crystal, space group, system, theory, maximum local spin moment [Bohr magnetons], observed
Na₂VO₃, "Cmc2₁, no. 36", -, PBEsol, 0.883, -
MnGa₄, "Im3̄m, no. 229", -, PBEsol, 1.025, "ordered moment 0.8 μB (for Mn, at 1.5 K, by neutron powder diffraction, on a polycrystal)"
Hf₂ZrVO₈, "C2/m, no. 12", -, r2SCAN+rVV10, 1.064, -
VS, Cmcm, on the lattice of VSe, PBE, 2.777, -